PBE+D3(BJ) gives a (010) slab of Mg₂O₃Zn [#12] (film 4.5 angstroms in thickness) (remark: doubtful: it includes the strain energy of another functional's geometry) a surface energy of 2.35 J/m2.

r²SCAN gives the neutral V_Ta defect (site 3 of 4) in N₆NbTa₅ [#8] (calculated in a cell of 24 atoms) (remark: doubtful) a density of states within about 0.4 eV of the Fermi level of 0.233 states/eV per atom.

r²SCAN gives the neutral V_Sc defect in In₂N₃Sc [#36] (calculated in a cell of 24 atoms) a net spin moment of the cell of 3 μB and a largest spin moment on one atom of 0.629 μB.

optB88-vdW predicts that MgZn3Se4 [Pm-3m] has an energy of formation of -0.66 eV/atom.

GGA-PBEsol gives the (010) surface of Ag3CuSn2 [Immm] (6.3 Å film) a work function of 4.35 eV.

r²SCAN gives the Ga_Si defect in ZrSiS (zirconium silicon sulfide) [#129] (x_Ga = 25%) a lattice constant a of 3.562 Å, a lattice constant c of 8.159 Å, a mean distance from the doped site to its 8 nearest neighbours of 2.691 Å and a change in volume per atom of 0.929 %.

HSE06@PBE predicts that ordered Sn₀.₇₅Si₀.₂₅O₂ [#65] has a calculated widest gap near the Fermi level of 2.723 eV and a calculated gap between filled and empty levels of 2.723 eV.

GGA-PBE gives Be₄TiV [#216] (remark: doubtful: it includes the strain energy of another functional's geometry) an energy of formation of -0.20 eV/atom.

r²SCAN predicts that the neutral Cuᵢ defect in α-copper(I) tetrachloroaluminate (calculated in a cell of 24 atoms) has a largest shift of a host atom of 0.846 Å.

GGA-PBEsol predicts that a (010) slab of rammelsbergite (nickel diarsenide) (film 5.8 angstroms in thickness) has a mean distance to the nearest neighbour of 2.303 Å, a distance between the film's outermost nuclei of 4.221 Å and a shortest distance between two atoms of 2.299 Å.

GGA-PBE predicts that a (100) slab of AsPTa [#12] (film 4.0 angstroms in thickness) has a surface energy of 1.07 J/m2.

In experiments on In0.75Ga0.25P (P63mc), the band gap is 1.6 eV (nanostructure, 10 K, photoluminescence assigned to band-to-band emission). GGA-PBEsol predicts that the Ti_In defect (site 3 of 3) in ordered In₀.₇₅Ga₀.₂₅P [#1] (site fraction 1/12) (remark: doubtful: the moment doesn't fit the electron count, so bands are partly filled on this k-mesh) has a calculated widest gap near the Fermi level of 0.917 eV and a calculated gap between filled and empty levels of 0.000 eV.

GGA-PBE gives Sb substituting for Sn (site 4 of 5) in SiSn [R3m] (20% Sb) (remark: doubtful) a density of states within about 0.4 eV of the Fermi level of 0.332 states/eV per atom.

GGA-PBE predicts that a (001) slab of orthorhombic tungsten phosphide (film 6.3 angstroms in thickness) has a work function of 4.87 eV.

DFT-LDA gives a (110) slab of AuPdZn₂ [#225] (film 8.8 angstroms in thickness) a work function of 4.77 eV.

r²SCAN predicts that a neutral O interstitial in beta-Si3N4 [P63/m] (28-atom cell, N-rich) (remark: doubtful: it includes the strain energy of another functional's geometry) has a defect formation energy of 1.68 eV.

rev-vdW-DF2 gives a two-dimensional structure of ordered W₀.₅Mo₀.₅O₃ [#38] (3-layer) a cleavage energy of 0.30 J/m2.

HSE06@PBE gives a (112̄0) slab of LaYO₃ (lanthanum yttrium oxide) [#164] (film 7.5 angstroms in thickness) an electron affinity of 1.09 eV.

GGA-PBE gives the neutral V_Ge defect (next to 2 Si and 2 Sn) in ordered Sn₀.₁₂₅Si₀.₃₇₅Ge₀.₅ [#25] (32-atom supercell, elemental reference states) a defect formation energy of 1.89 eV.

PBE+D3(BJ) predicts that a two-dimensional structure of S₁₀Sn₄Ti [#12] (1-layer) has an electron affinity of 5.79 eV.

r²SCAN predicts that the neutral Pd_Si defect (site 1 of 2) in Pd₂Si (palladium silicide) [#157] (silicon-rich, 27 atoms/cell) (remark: doubtful: it includes the strain energy of another functional's geometry) has a defect formation energy of 3.12 eV.

GGA-PBEsol predicts that a (100) slab of O₄TaV [#65] (film 9.8 angstroms in thickness) has a work function of 4.21 eV.

DFT-LDA gives the Sn_Sb defect in GaGe₂SbSeTe₄ [#156] (site fraction 1/4) (remark: doubtful) a substitution energy of -0.17 eV.

r²SCAN predicts that ordered Sc₀.₇₅In₀.₂₅N [#47] has a lattice constant a of 3.219 Å, a lattice constant b of 4.560 Å, a lattice constant c of 12.85 Å, a density of 5.383 g/cm³, a mean distance to the nearest neighbour of 2.258 Å and a mean distance from In to its 6 nearest neighbours of 2.299 Å.

GGA-PBE predicts that the (100) surface of InGa2PAs2 [Imm2] (8.1 Å film) has an ionization energy of 4.90 eV.

GGA-PBE gives the neutral Hᵢ defect in CHfN₂Ti₂ [#139] (30-atom supercell, elemental reference states) a defect formation energy of 1.56 eV.

GGA-PBE predicts that a (001) slab of AsCa₃N [#62] (film 10.0 angstroms in thickness) (remark: doubtful: it includes the strain energy of another functional's geometry) has a surface energy of 0.91 J/m2.

Experimentally, AgBF4 (Pnma) has a volume of 12.09 Å³/atom (diffraction). r²SCAN gives AgBF4 [Cmcm] a volume of 13.4 Å³/atom.

GGA-PBEsol predicts that the neutral Bi_Sr defect in a sheet of BiFSrTe₂ (calculated in a cell of 20 atoms) (remark: doubtful: the k-mesh, or the interpolation on it, may be too coarse) has a height between the outermost atoms of 12.83 Å, a mean outward shift of the defect site's first shell of neighbours of 0.162 Å and a largest shift of a host atom of 0.333 Å.

GGA-PBEsol gives the neutral V_As defect (next to 4 In) in As₃GaIn₂ [#119] (30-atom supercell, elemental reference states) a defect formation energy of 2.13 eV.

GGA-PBEsol gives the (11-20) surface of MgScGaO4 [R3m] (8.2 Å film) a calculated band gap of 3.02 eV.

GGA-PBEsol predicts that K₃NaO₆Te₂ [#147] has an elastic constant C33 of 57.47 GPa, an elastic constant C44 of 13.52 GPa, a highest zone-centre vibration of the computed cell of 739.2 cm⁻¹, an energy of mixing from K2TeO3 and Na2TeO3 in the P-3 structure of 6.937 meV/atom, a Poisson's ratio (Hill average) of 0.245 and a longitudinal speed of sound in a polycrystal of 3.646 km/s.